Computed values

DFT (LDA) predicts that hexagonal MnFe (P-6m2) has an average volume per atom of 9.8 Å³/atom. DFT-HSE06 predicts that trigonal In4Bi (P-3m1) (uniaxial [1-100] strain of -1.6%) has an average volume per atom of 27.9 Å³/atom. DFT-HSE06 predicts that tetragonal BaFe2PAs (I4mm) (uniaxial [100] strain of +0.75%) has an average volume per atom of 18.3 Å³/atom. DFT-PBEsol predicts that tetragonal Hf3TiC2N2 (P4/mmm) has an average volume per atom of 11.3 Å³/atom. HSE12s gives orthorhombic MgYScPt2 (F222) an average volume per atom of 20.8 Å³/atom. SOGGA gives Ga2AlBN4 (P-42m) an average volume per atom of 9.5 Å³/atom. DFT-HSE06 predicts that orthorhombic Cu2SnTe3 (Imm2) has an average volume per atom of 29.0 Å³/atom. vdW-DF3-opt2 predicts that cubic Sc3GaO (Pm-3m) has an average volume per atom of 16.1 Å³/atom. PET-MAD-S 1.6 (machine-learned potential) predicts that tetragonal K2Li2SSe (P4mm) has an average volume per atom of 23.0 Å³/atom. optPBE-vdW predicts that ZnAl2Te4 (P4/nbm) has an average volume per atom of 30.9 Å³/atom. r2SCAN+D3(BJ) predicts that scheelite-type HfSiO4 (I41/a) has an average volume per atom of 9.6 Å³/atom. Experiment gives HfSiO4 (I41/amd) a volume of 10.73 Å³/atom (diffraction). DFT-r2SCAN gives CdIn2GeSb3As (Cm) an average volume per atom of 31.7 Å³/atom. CHGNet 0.3.0 (machine-learned potential) predicts that Pt4AgTiCu4 (Pmmm) (-3% biaxial strain in the (100) plane) has an average volume per atom of 14.3 Å³/atom. DFT-PBEsol predicts that tetragonal Sr2GeAl7 (P-4m2) has an average volume per atom of 21.8 Å³/atom. DFT-PBEsol gives orthorhombic Zn3Se2Te (Imm2) an average volume per atom of 24.1 Å³/atom. PET-MAD-S 1.6 (machine-learned potential) gives orthorhombic BaCa3SbTe2Cl (Immm) an average volume per atom of 34.6 Å³/atom. HISS+SOC gives monoclinic Cd3In2GaP3Se3 (Cm) (pressurized to 3 GPa) an average volume per atom of 24.6 Å³/atom. r2SCAN+rVV10 gives trigonal GaAlSeS (P3m1) an average volume per atom of 23.2 Å³/atom. DFT-PBEsol gives tetragonal Mo2GeSi3 (P4/mmm) an average volume per atom of 13.7 Å³/atom. DFT-PBEsol predicts that hexagonal V2ZnN (P63/mmc) has an average volume per atom of 11.3 Å³/atom. r2SCAN+rVV10 predicts that rhombohedral ZnCN2 (R-3m) has an average volume per atom of 10.5 Å³/atom. Experiment gives ZnCN2 (I-42d) a volume of 13.16 Å³/atom (293 K, diffraction). HSE12 predicts that tetragonal Pt5Ag (P4/mmm) has an average volume per atom of 15.4 Å³/atom. r2SCAN+rVV10 gives 1T-NbTe2 (uniaxial [11-20] strain of +1.5%) an average volume per atom of 27.3 Å³/atom. As measured, unstrained NbTe2 (C2/m) has a volume of 26.20 Å³/atom (diffraction). CHGNet 0.3.0 (machine-learned potential) gives cubic Mn2CoGe (F-43m) (uniaxial [001] strain of -1.5%) an average volume per atom of 11.8 Å³/atom.